First-principles data

Within PBE, Cs2Cu2TiSe4 in P42/mcm (at 1.5 GPa) is found to have an electron effective mass m* of 0.77 m₀.
Within GW (G0W0 from PBE), rutile TiO2 in P42/mnm (+3.6% biaxial strain in the (001) plane) is found to have a theoretical E_gap of 3.3 eV. In experiments on unstrained TiO2 (rutile, P42/mnm), the band gap is 3.0 eV (bulk).
Within PBE, Fe3TeO6 in R3 is found to have a net magnetization of 0.4 μ_B/atom.
Within PET-OMat-S (machine-learned potential), CdHg3SeTe3 in P4/mmm, No. 123 is found to have an E_form of -0.1 eV per atom.
Within rev-vdW-DF2, In4NAsSb2 in R3m, No. 160 is found to have a density of states within about 0.2 eV of the Fermi energy of 0.245 states/eV per atom.
post-perovskite CaIrO3 was studied in PBE, where its theoretical E_gap equals 0.0 eV. Experiment gives it a band gap of 0.34 eV (post-perovskite, resistivity).
Within AM05, ZrSiC2 in P63mc is found to have an E_form of 0.0 eV per atom.
Within PBEsol, RhCu3 in Cmme (at 6 GPa) is found to have a unit-cell parameter a of 2.645 Å, a unit cell dimension b of 4.300 Å, a lattice constant c of 16.83 Å, a crystallographic density Dx of 10.19 g cm⁻³, a mean distance to the closest neighbouring atom of 2.451 Å and a minimum first-shell distance around Cu of 2.425 Å.
Within LDA, Sn2AsBr in Pmn2_1, No. 31 is found to have a theoretical lowest direct bandgap of 0.695 eV.
Pb3STe2 in I4/mmm, No. 139 was studied in PET-MAD-S 1.6 (machine-learned potential), where its cell volume per atom equals 32 Å³/atom.
Within PBE0@PBE, CsRbMg2Cl6 in P-6m2, No. 187 (-3% biaxial strain in (0001), no Poisson relaxation) is found to have a theoretical lowest direct bandgap of 7.253 eV.
Within PBE, HfO2 in Pca21 (+2% biaxial strain in the (001) plane) is found to have a unit-cell parameter a of 5.373 Å, a unit cell dimension b of 5.149 Å, a lattice constant c of 5.030 Å, a crystallographic density Dx of 10.05 g cm⁻³, a mean distance to the closest neighbouring atom of 2.075 Å and a minimum first-shell distance around Hf of 2.054 Å. Experiment gives unstrained HfO2 (tetragonal, P42/nmc) a density of 10 g/cm³.